Computed values

r²SCAN+rVV10 gives stannite Cu2HgSnSe4 (space group I-42m) a cell volume per atom of 24.3 Å³/atom. Experimentally, Cu2HgSnSe4 (I-42m) has a volume of 24.25 Å³/atom (diffraction).
r²SCAN with spin-orbit coupling predicts that Ag2HgSnTe3S (space group Cm, no. 8) has a r²SCAN spin-splitting energy ΔE at the CBM of 101 meV, a linear spin-splitting coefficient at the conduction band minimum (r2SCAN) of 2.31 eV Å, a Rashba contribution to the spin texture at the conduction band edge (r2SCAN) of 86 %, a uniaxial spin fraction at the CB edge (r2SCAN) of 74 %, a r²SCAN-calculated overall uniaxial share of spin polarisation at the conduction band edge of 69 % and a valence-band-edge valley splitting calculated with r²SCAN of 0.000 meV.
r²SCAN predicts that BaSrInSbO6 (space group F-43m, no. 216) has a calculated smallest valence-to-conduction band separation at the same k-point of 1.88 eV.
r²SCAN predicts that ScMg2Zn (space group F-43m) has a shear modulus of 37 GPa and a Young's modulus E of 92 GPa.
r²SCAN gives the (10-11) face of La9Al5Se21 (space group R3, no. 146) a surface formation energy of 0.62 J/m^2.
r²SCAN gives the (110) face of inverse spinel FeGa2O4 (space group Imma, no. 74) a surface formation energy of 0.94 J/m^2.
r²SCAN predicts that Tb3Dy2S6 (space group C2/m, no. 12) has a calculated density of 6.57 g/cm³, an E_compound − E_competing phases of 2 meV/atom and a N(E_F) of 0.35 per eV per atom.
r²SCAN gives Ti3Sn2O10 (space group Cmm2) a calculated density of 5.40 g/cm³, an E_compound − E_competing phases of 36 meV/atom and a cohesion energy of 5.95 eV/atom.
r²SCAN with the RPA's correction gives a neutral Pd monovacancy (V_Pd) in L21 Pd2TiIn a palladium vacancy energy E_vac with the random-phase approximation (RPA) correction of 1.74 eV.
HSE06 predicts that BaSn2O3 (space group C2/c) has a calculated band gap of 1.74 eV.
PBEsol predicts that Sc3AsTe2 (space group C2/m, no. 12) has a surface energy of the most stable facet and termination of 0.54 J/m^2 and a WF of the most easily formed facet in its most stable termination of 3.56 eV.
RPBE predicts that the (011) face of ScZr2Co (space group Pnma, no. 62) has a RPBE-calculated oxygen adsorption energy ΔE_O* of -3.10 eV.